First-principles data

Sn2InCuO6 (Pmm2), uniaxial strain ∥ [001]: +2.4% by DFT (PBEsol) -> volume 14.1 Å³ per atom
ScAlO3 perovskite (Pnma), +0.75% biaxial strain in the (010) plane by DFT (PBEsol) -> volume 9.4 Å³ per atom [measured: unstrained ScAlO3 (Pnma): volume = 9.30 Å³/atom (293 K, diffraction)]